First-principles data

rhombohedral GaInSSe2 (R3m, No. 160)
functional: rVV10
elastic constant C33: 48.61 GPa
elastic constant C44: 9.15 GPa
Poisson's ratio (Hill average): 0.295

cubic Na4BrF3 (Pm-3m, No. 221)
functional: DFT-r2SCAN
volume: 17 Å³/atom

rhombohedral In2SrP2 (R-3m, No. 166)
functional: PET-OMat-S (machine-learned potential)
volume: 27 Å³/atom
measured: In2SrP2 (P63/mmc): volume 25.86 Å³/atom (90 K, diffraction)

cubic Mo3P (trimolybdenum phosphide) (Pm-3n, No. 223)
functional: DFT-PBEsol
bulk modulus: 271 GPa

rhombohedral CdCa2SO6 (R-3, No. 148)
functional: DFT-PBEsol
electron effective mass: 0.51 m_e

trigonal Zn2NaKP2 (P-3m1, No. 164)
functional: SOGGA
theoretical smallest direct gap: 1.055 eV

monoclinic Pt3S4TeSe (Cm, No. 8)
functional: MS-B86bl
remark: doubtful: it includes the strain energy of another functional's geometry
formation energy: -0.3 eV/atom

tetragonal HfTi2CN2 (I4/mmm, No. 139)
functional: DFT-PBEsol
volume: 10 Å³/atom

rhombohedral Sr4P2HBr (R-3m, No. 166)
functional: DFT-PBEsol
static dielectric constant: 17

monoclinic CaSr5O6 (C2/m, No. 12)
functional: DFT-r2SCAN
static dielectric constant: 18

cubic InCdBa2 (Fm-3m, No. 225)
functional: PET-OMAD-S (machine-learned potential)
lowest optical phonon at the zone centre (negative if imaginary): 44.46 cm⁻¹

tetragonal IrCa2H5 (I4mm, No. 107)
functional: vdW-DF-C09
volume: 11 Å³/atom

Fr2ZnF5 (P4/mmm), +2% uniaxial strain along [110]
functional: r2SCAN+SOC
theoretical band gap: 0.0 eV

tetragonal Zn4Pt3Rh (P4/mmm, No. 123), +3% shear strain between [100] and [001]
functional: WC
theoretical band gap: 0.0 eV

monoclinic Fe3Co2 (C2/m, No. 12), +1.2% biaxial strain in the (001) plane
functional: DFT (LDA)
density of states within about 0.2 eV of the Fermi level: 0.756 states/eV per atom
spin polarisation near the Fermi level: -59.68 %
largest spin moment on one atom: 2.703 μB

monoclinic AlGeP (Cm, No. 8)
functional: DFT-PBEsol
remark: doubtful
static dielectric constant: 13

hexagonal RhPt (P-6m2, No. 187)
functional: DFT-PBEsol
volume: 14 Å³/atom

2H-tungsten(IV) selenide, +1.5% uniaxial strain along [11-20]
functional: HSEsol
theoretical band gap: 1.4 eV
measured: unstrained WSe2 (layer-type, P63/mmc): band gap 1.2 eV

orthorhombic InCuSSe (I212121, No. 24), -0.75% uniaxial strain along [001]
functional: DFT-r2SCAN
remark: without LO-TO splitting
highest zone-center phonon: 300 cm-1

cubic OsSrRb2O6 (Fm-3m, No. 225)
functional: SevenNet-l3i5+D3(BJ) (machine-learned potential)
lowest optical phonon at the zone centre (negative if imaginary): 69.05 cm⁻¹

rhombohedral Sn4SSe3 (R-3m, No. 166)
functional: DFT-PBEsol
formation energy: -0.5 eV/atom

cubic CaMgSi (calcium magnesium silicide) (F-43m, No. 216)
functional: TPSS
theoretical smallest direct gap: 1.119 eV
measured: CaMgSi (Pnma): band gap 0.26 eV (photoemission)

tetragonal Au3Ti (I4/mmm, No. 139)
functional: DFT-r2SCAN
resistivity times mean free path, ρλ (in the basal plane): 9.833 10⁻¹⁶ Ω m²
resistivity times mean free path, ρλ (along c): 14.13 10⁻¹⁶ Ω m²

GeSi3 (P-4m2), -0.75% biaxial strain in the (001) plane
functional: GFN1-xTB (tight binding)
volume: 22 Å³/atom